C4H18Cl2CuN10O2 (P-1): theory against experiment

### Volume
| source | value | notes |
|---|---|---|
| r2SCAN+rVV10 | 9.04 Å³/atom | calculated |
| experiment | 9.74 Å³/atom | diffraction |